r²SCAN0 gives Y₈Si₇CO₂₈ in Cm a calculated band gap of 7.3 eV.
r²SCAN+rVV10 predicts that Y2OBr2 in C2/m has a calculated band gap of 0.0 eV.
HSE06+D3 gives ordered CdSe₀.₅S₀.₅ in I-42d a calculated band gap of 1.9 eV.
DFT (r2SCAN) gives barium tin antimonide (BaSnSb₂) in P4/nmm a calculated band gap of 0.0 eV.
r²SCAN+U+rVV10 predicts that strontium molybdenum oxide (Sr₂MoO₄) in Cmce has a calculated band gap of 1.1 eV. Measurements on Sr2MoO4 (I4/mmm) find a band gap of 0 eV (a metal, no gap).
r²SCAN+U+rVV10 gives silver vanadium iodide (AgVI₃) in R-3 a calculated band gap of 2.6 eV.
DD-r²SCANH with spin-orbit coupling gives ordered ZnTe₀.₂S₀.₈ in I-4m2 a calculated band gap of 2.5 eV.
DFT (r2SCAN) gives Zr₆Ir₇Ga₁₆ intermetallic in Fm-3m a calculated band gap of 0.0 eV.
hybrid DFT (HSE06) predicts that Ba₈Bi₁₆O₄₇S in Cm has a calculated band gap of 2.1 eV.
DD-r²SCANH with spin-orbit coupling predicts that platinum tin selenide (PtSnSe) in P2₁3 has a calculated band gap of 0.7 eV.
hybrid DFT (HSE06) predicts that Sc₃₁InO₃₂(O₂)₁₆ in Cm has a calculated band gap of 5.3 eV.
r²SCANh predicts that ordered Ge₀.₃₁₂₅Si₀.₆₈₇₅ in P1 has a calculated band gap of 1.1 eV.
DFT (r2SCAN) predicts that strontium zinc tin selenide (SrZnSnSe₄) in Fdd2 has a calculated band gap of 2.1 eV. In experiments on SrZnSnSe4 (orthorhombic), the band gap is 1.82 eV.
hybrid DFT (HSE06) predicts that ordered SrSe₀.₂₅S₀.₇₅ in C2/m has a calculated band gap of 3.3 eV.
hybrid DFT (HSE06) predicts that AgCuHgGeTe₄ in I-4 has a calculated band gap of 0.2 eV.
hybrid DFT (HSE06) predicts that bismuth indium selenide (Bi₃In₅Se₁₂) in Ia-3d has a calculated band gap of 1.9 eV.
r²SCAN+rVV10 gives Hg3Cd8MoTe12 in P1 a calculated band gap of 0.0 eV.
DD-RSH-CAM with spin-orbit coupling gives beta-Ga₂O₃ a calculated band gap of 5.7 eV. In the lab, Ga2O3 (C2/m) shows a band gap of 4.8 eV (β, 298 K).
DFT (r2SCAN) gives Hf₃Fe₈Al intermetallic in R3m a calculated band gap of 0.0 eV.
G0W0 with spin-orbit coupling gives tetragonal TlInTe₂ a calculated band gap of 1.1 eV. In the lab, it shows a band gap of 0.86 eV (indirect).
optB86b-vdW predicts that As₂SeS₂ in R-3m has a calculated band gap of 0.7 eV. In the lab, As2SeS2 (amorphous) shows an optical gap of 1.79 eV (298 K, glass; edge at 15% transmission, 0.178 cm thick (absorption about 8 cm-1), optical transmission).
r²SCAN+rVV10 predicts that KAgSn intermetallic in Pnma has a calculated band gap of 0.0 eV.
DFT (r2SCAN) predicts that MnNi5P in P4/mmm has a calculated band gap of 0.0 eV.
hybrid DFT (HSE06) gives scandium gallium oxide (Sc₃GaO₆) in R-3 a calculated band gap of 6.3 eV.